Calculated properties

According to hybrid DFT (HSE06), H6 K2 Si1 in Fm$\bar{3}$m has a volume per atom of 13.2 Å^3/atom.
According to hybrid DFT (HSE06), K2GeAs2 in Ibam has a volume per atom of 31.2 Å^3/atom. When it is measured, the volume is 30.58 Å³/atom (diffraction).
At the GFN1-xTB (tight binding) level, rocksalt InP shows a volume per atom of 20.1 Å^3/atom. As measured, InP (F-43m) has a volume of 25.03 Å³/atom (diffraction).
At the r²SCAN+D3(BJ) level, ordered In$_{1.5}$Al$_{0.5}$S$_{3}$ in Cm shows a volume per atom of 22.4 Å^3/atom.
At the GFN1-xTB (tight binding) level, Al1 As2 Ga2 P1 in P3m1 (under 2 GPa) shows a volume per atom of 22.1 Å^3/atom.
At the MACE-MPA-0+D3(BJ) (machine-learned potential) level, Cd1 Cu2 In2 Se5 in Cm shows a volume per atom of 25.2 Å^3/atom.
At the optB88-vdW level, As1 Cl1 Se1 in C2/m shows a volume per atom of 25.3 Å^3/atom.
At the vdW-DF3-opt2 level, Ag3 K3 P2 in R$\bar{3}$m shows a volume per atom of 25.9 Å^3/atom.
According to SevenNet-l3i5 (machine-learned potential), stannite-type copper zinc germanium sulfide has a volume per atom of 19.0 Å^3/atom.
According to vdW-DF-cx, tetragonal SrC$_{2}$ in I4/mmm (+1.2% (110) biaxial strain) has a volume per atom of 19.2 Å^3/atom. Experiment gives unstrained SrC2 (I4/mmm) a volume of 19.09 Å³/atom (diffraction).
At the vdW-DF3-opt1 level, L12 TiAl$_{3}$ in Pm$\bar{3}$m (uniaxial strain ∥ [110]: -0.5%) shows a volume per atom of 15.4 Å^3/atom.
According to hybrid DFT (HSE06), Cu3Si in I4/mmm has a volume per atom of 12.0 Å^3/atom.
According to DFT (PBEsol), Sc2HfO5 in Cmcm has a volume per atom of 13.3 Å^3/atom.
According to SevenNet-l3i5 (machine-learned potential), ordered CsFe$_{2}$Se$_{1.5}$S$_{0.5}$ in Amm2 has a volume per atom of 21.2 Å^3/atom.
At the PET-OMAD-S (machine-learned potential) level, ordered Ba$_{0.5}$Sr$_{0.25}$Ca$_{0.25}$S in P2/m shows a volume per atom of 28.1 Å^3/atom.
At the hybrid DFT (HSE06) level, Ge in Cmcm shows a volume per atom of 23.0 Å^3/atom. In the lab, Ge (Fd-3m) shows a volume of 22.64 Å³/atom (298 K, diffraction).